Simulation summary

r2SCAN gives a (100)-oriented ZrLaSi surface (P4/nmm) (film thickness 4.3 Å) an electronic density of states near the Fermi level (within about 0.2 eV) of 1.576 states/eV per atom.
r²SCAN+D3(BJ)-ATM gives VMoC₂ (P-3m1) a theoretical energy band gap of 0.00 eV.
r²SCAN+SOC predicts that Bi₂In₉Y₆La₃Te₁₆ (P1) (closely spaced impurity pair) (remark: doubtful: it includes the strain energy of another functional's geometry) has a pair association energy (negative favors association) of 0.097 eV.
r²SCAN0 gives a Mg_{Zr} center in zirconium trisulphide (ZrS₃) (P2₁/m) (1/8 substitution) a theoretical highest occupied to lowest unoccupied eigenvalue gap of 2.015 eV, a cell spin magnetic moment of 2 μB and a maximum local spin moment of 0.358 μB.
PBEsol predicts that HfCoNiIn (F-43m) (remark: without LO-TO splitting) has a highest phonon wavenumber at q = 0 (without LO–TO splitting) of 200 cm⁻¹.
r²SCAN+rVV10 predicts that the (11-20) surface of LaNiGe (P63/mmc) (6.2 Å film) has a work function of 3.50 eV.
PBEsol predicts that a Fe_{Ni}× center (site 6 of 9) in Ni₉PdCo₃Fe₃ (Pm) (relative to the pure elements, supercell of 32 atoms) has an E_form of 0.11 eV.
N12 gives Y₄AsTe₃ (I4/mmm) an electronic density of states near the Fermi level (within about 0.2 eV) of 0.444 states/eV per atom.
PBEsol predicts that Ge₃C₂ (Imm2) (remark: doubtful: it relaxed to a cell whose proportions differ from the given one's by over 8%) has an electronic density of states near the Fermi level (within about 0.4 eV) of 0.099 states/eV per atom.
r²SCAN+D3(BJ)-ATM gives Al₃Ti₈ (C2/m) an electronic density of states near the Fermi level (within about 0.4 eV) of 0.973 states/eV per atom.
GAM gives SnW₄S₁₀ (Cm) (remark: doubtful: it includes the strain energy of another functional's geometry) a formation energy of -0.19 eV/atom.
HSE03 gives a Mg_{Pt}× center (site 4 of 5) in Sn₆Pt₅Mg₄ (Cm) (45 atoms per supercell) an electronic density of states near the Fermi level (within about 0.4 eV) of 0.339 states/eV per atom.
PBEsol gives strontium cobalt tungstate (Sr₂CoWO₆) (P2₁/c) a unit cell dimension a of 5.565 Å, a unit cell dimension b of 5.537 Å and a cell length c of 9.606 Å. In the lab, it shows a = 5.613 Å (2 K, neutron powder diffraction, on the paper's own axes).
PBEsol gives a Hgᵢ× center in ZnHgSe₂ (P3m1) (relative to the pure elements, supercell of 48 atoms) an E_form of 1.30 eV.
PBEsol gives a (001)-oriented NiCo₄ surface (C2/m) (film thickness 10.5 Å) a mean nearest-neighbor separation of 2.400 Å, a film thickness (nucleus to nucleus) of 9.227 Å and a minimum distance between any two atoms of 2.379 Å.
MS-PBEl predicts that SnZn₃RhLa₃Ge (P-6) has an electronic density of states near the Fermi level (within about 0.4 eV) of 0.424 states/eV per atom.
PET-OMat-S (machine-learned potential) gives a Cᵢ× center in AlGa₃Ni₃Pd (R3) (relative to the pure elements, supercell of 32 atoms) an E_form of 2.97 eV.
HSE06 gives a neutral Li interstitial in Na2NiH4 (I4/mmm) (35-atom cell) an electronic density of states near the Fermi level (within about 0.4 eV) of 0.138 states/eV per atom.
OFR2 gives AgPt₂PdO₆ (Cmmm) an electronic density of states near the Fermi level (within about 0.4 eV) of 0.356 states/eV per atom.
HISS predicts that a Se_{P} center in Ru₂CeP₂ (I4/mmm) (1/10 substitution) has an electronic density of states near the Fermi level (within about 0.4 eV) of 0.328 states/eV per atom.
HSE12 gives a Sn_{Si}× center (site 5 of 5) in SnSi₁₁ (C222) (24 atoms per supercell) a theoretical largest gap near E_F of 1.043 eV and a theoretical highest occupied to lowest unoccupied eigenvalue gap of 1.043 eV.
r2SCAN gives the (100) facet of silver aluminium oxide (AgAlO₂) (Pna2₁) (film thickness 13.4 Å) a theoretical smallest direct gap of 1.288 eV.
r2SCAN predicts that PbMgSSe (P2/m) has an average volume per atom of 23.5 Å³ per atom.
r2SCAN gives a La_{W} center in wolfram (W) (12.5% La-doped) an electronic density of states near the Fermi level (within about 0.4 eV) of 0.571 states/eV per atom.